CoRu3Ti3W (space group P4mm) / HSE06 / cell volume per atom 14.1 Å³/atom
CoMo2Ru4W (space group C2/m) / r2SCAN / cell volume per atom 14.0 Å³/atom
N2SSr2 (space group C2/c) / r2SCAN / cell volume per atom 20.5 Å³/atom
NNiV3 (space group Pm-3m) / MACE-MPA-0 (machine-learned potential) / cell volume per atom 11.6 Å³/atom
IrLa6O12 (space group R-3), +3% equibiaxial strain in (0001) / SevenNet-l3i5+D3(BJ) (machine-learned potential) / cell volume per atom 16.5 Å³/atom
ordered HgS0.25Te0.75 (space group P-43m) / GAM / cell volume per atom 36.5 Å³/atom
MgO4Sn3 (space group Amm2) / rVV10 / cell volume per atom 18.5 Å³/atom
Pt3Se10SnZr (space group P3m1), +0.8% equibiaxial strain in (0001) / rVV10 / cell volume per atom 23.8 Å³/atom
Bi3Co2La9Ni (space group P-3m1), uniaxially strained by -2.4% along [1-100] / PBEsol / cell volume per atom 29.0 Å³/atom
21H-CSi, -1% equibiaxial strain in (0001) / Vashishta (force field) / cell volume per atom 10.2 Å³/atom [experimental value: unstrained CSi (R3m): volume 10.36 Å³/atom (diffraction)]
Al5InN2As4 (space group P3m1) / PBEsol / cell volume per atom 19.2 Å³/atom
S6SnTiZr (space group R-3), R-3 site ordering, fraction of unlike pairs = 0% / r2SCAN+rVV10 / cell volume per atom 21.9 Å³/atom
Ag2CuAu9 (space group C2/m), -0.75% biaxial strain in the (100) plane / EAM (force field) / cell volume per atom 16.3 Å³/atom
As4GaIn5Sb2 (space group P3m1) / PBEsol / cell volume per atom 29.4 Å³/atom
Ba2FeNi3P8 (space group P-4m2) / SevenNet-l3i5 (machine-learned potential) / cell volume per atom 17.6 Å³/atom
U2Ni2In (space group P4/mbm) / MACE-MPA-0 (machine-learned potential) / cell volume per atom 18.5 Å³/atom
Ge2S7Sc2 (space group C2/m) / PBEsol / cell volume per atom 22.6 Å³/atom
tetradymite (Bi2STe2) / rev-vdW-DF2 / cell volume per atom 31.7 Å³/atom [experimental value: volume 32.48 Å³/atom (diffraction)]
F6MgMo (space group P-31c), -0.8% equibiaxial strain in (0001) / CHGNet 0.3.0 (machine-learned potential) / cell volume per atom 13.7 Å³/atom
Nb2O5 (space group Pmma) / r2SCAN / cell volume per atom 12.5 Å³/atom [experimental value: Nb2O5 (C2/c): volume 11.91 Å³/atom (diffraction)]
Pb2GeS4 (space group P21/m) / HSE06 / cell volume per atom 25.8 Å³/atom [experimental value: Pb2GeS4 (P21/c): volume 25.22 Å³/atom (diffraction)]
Bi2PbSe2Te2 (space group P2/m), uniaxially strained by -3% along [100] / rev-vdW-DF2 / cell volume per atom 31.7 Å³/atom
AsCu2K4Sb (space group Amm2), uniaxially strained by -1% along [100] / r2SCAN / cell volume per atom 30.1 Å³/atom
AgCrF2Te (space group P4/mmm), spin-parallel state / r2SCAN-L / cell volume per atom 18.0 Å³/atom
Ge8Ir6MoW (space group R3) / SevenNet-l3i5 (machine-learned potential) / cell volume per atom 15.2 Å³/atom
Co4Ni5Pt (space group Amm2) / r2SCAN / cell volume per atom 11.2 Å³/atom
C2HCl5 (space group Pnma), external pressure of 0.5 GPa / r2SCAN+D4 / cell volume per atom 20.3 Å³/atom
CdCuGaHgS4 (space group I-4) / r2SCAN / cell volume per atom 22.0 Å³/atom
Pb7SiSn2 (space group Cm) / PBEsol / cell volume per atom 37.3 Å³/atom
Co2NiSi3Ti3 (space group Cm), +1.5% equibiaxial strain in (001) / r2SCAN / cell volume per atom 14.5 Å³/atom
MgY2Ni4Si3 (space group P-4m2) / SevenNet-l3i5 (machine-learned potential) / cell volume per atom 15.5 Å³/atom
B3Mo (space group R-3m) / r2SCAN / cell volume per atom 9.2 Å³/atom